DFT-PBE run on SbOF (antimony(III) oxyfluoride) (space group Cmcm, no. 63) finished: net spin moment = 0.00 Bohr magnetons per atom
DFT-r2SCAN run on cesium calcium lutetium fluoride (CsCaLuF6) (space group F-43m, no. 216) finished: ΔH_f = -3.99 eV per atom
DFT-HSE06 run on YSe2 (yttrium diselenide) (space group P21/c, no. 14) finished: theoretical energy gap = 0.50 eV
DFT-r2SCAN run on BaAg2SiS4 (space group I222, no. 23) finished: theoretical energy gap = 1.38 eV; vs experiment: BaAg2SiS4 (I-42m): band gap = 2.2 eV (powder, diffuse reflectance)
an optimally tuned hybrid (PBE-based) run on B2O2NH (space group Cc) finished: theoretical lowest direct band gap minus fundamental band gap from the optimally tuned hybrid = 0.00 eV, tuned fraction of short-range exact exchange = 37.5 %, spread Ω of the Wannier function used in the optimal tuning = 1.18 Å²
r2SCAN+D4 run on SbPS2 (space group C2/c, no. 15) finished: ΔH_f = -0.19 eV per atom
DFT (HSE06) run on CrO(OH) (chromium oxyhydroxide) (space group Pmn21, no. 31), start: HSE06 finished: bandgap of the HSE06 calculation used as input to G0W0 = 4.37 eV
G0W0 from HSE06 run on cesium platinum telluride (Cs2PtTe2) (space group Immm, no. 71), start: HSE06 finished: lowest direct QP gap from one-shot GW starting from HSE06 = 2.86 eV, minimum direct gap minus fundamental gap (G0W0 on HSE06) = 0.57 eV
r2SCAN+U run on cobalt platinum oxide (CoPtO3) (space group C2/m, no. 12) finished: ΔH_f = -0.93 eV per atom
DFT-PBE run on cobalt scandium chromium oxide (CoSc2CrO6) (space group R3, no. 146) finished: ΔH_f = -2.45 eV per atom
DFT-r2SCAN run on Co4NiPd (space group P-6) finished: largest atom-resolved magnetic moment = 2.05 μB, net magnetization = 1.44 T, absolute spin polarisation at the Fermi level = 62 %, magnetic energy difference ΔE = E_other − E_FM (lowest-energy other order) = 136 meV per magnetic atom
DFT-r2SCAN run on Hf2ZnSn2 intermetallic (space group Immm, no. 71) finished: net spin moment = 0.00 Bohr magnetons per atom
r2SCAN+rVV10 run on RbCN (space group Imm2) finished: net spin moment = 0.00 Bohr magnetons per atom
the learned potential PET-MAD, at its own relaxed structure and not DFT's run on AuZrTaS6 (space group Cm) finished: equilibrium volume predicted by a machine-learned interatomic potential = 20.06 A^3/atom, ML-potential energy of formation for structures optimised with the same potential = -0.992 eV per atom, machine-learned force field energy above the hull of competing phases at MLFF-optimised geometries = 63 meV atom⁻¹
DFT-r2SCAN run on manganese iron cobalt silicide (Mn4Fe4Co7Si5) (space group P1, no. 1) finished: crystal density = 7.64 g/cc, E_compound − E_competing phases = 41 meV atom⁻¹, E_coh = 4.78 eV per atom, total DOS at the Fermi energy = 0.36 per eV per atom
DFT-r2SCAN run on CsAlF4 (cesium tetrafluoroaluminate) (space group P-62m, no. 189) finished: crystal density = 4.07 g/cc, E_compound − E_competing phases = -15 meV atom⁻¹, E_coh = 4.95 eV per atom
DFT-r2SCAN run on thallium copper selenide (TlCu4Se3) (space group P4/mmm, no. 123) finished: crystal density = 7.44 g/cc, E_compound − E_competing phases = 18 meV atom⁻¹, E_coh = 3.40 eV per atom, total DOS at the Fermi energy = 0.35 per eV per atom
DFT-r2SCAN run on CsCdPO4 (space group P-3) finished: average volume per atom = 18.3 A^3/atom; vs experiment: CsCdPO4 (P21): volume = 17.27 Å³/atom (100 K, diffraction)
DFT-r2SCAN run on cobalt nickel boride (CoNi3B2) (space group Fmm2, no. 42) finished: largest atom-resolved magnetic moment = 1.38 μB, net magnetization = 0.00 T, absolute spin polarisation at the Fermi level = 0.0 %, magnetic energy difference ΔE = E_other − E_FM (lowest-energy other order) = -28 meV per magnetic atom
DFT-HSE06 run on lithium lutetium oxide (LiLuO2) (space group I41/amd, no. 141) finished: theoretical energy gap = 5.90 eV
DFT-PBEsol run on Zn4Ni2GeO8 (space group I4/mmm, no. 139) finished: crystal density = 6.47 g/cc
DFT-HSE06 run on NaBe2(BO3)F2 (NBBF) (space group C2, no. 5) finished: theoretical energy gap = 7.32 eV
HSE06+D3 run on PtO2 (platinum dioxide) (space group P-31m, no. 162) finished: net spin moment = 0.00 Bohr magnetons per atom
DFT-PBE run on Cu4TiSe4 (space group R3m) finished: crystal density = 5.53 g/cc, E_compound − E_competing phases = -34 meV atom⁻¹, E_coh = 3.82 eV per atom, total DOS at the Fermi energy = 0.02 per eV per atom